How well do first-principles methods describe C6H4ClIO2S (P21/c)?

Volume. Calculations give 13.73 Å³/atom with r2SCAN+rVV10. Measurements give 14.19 Å³/atom (93 K, diffraction).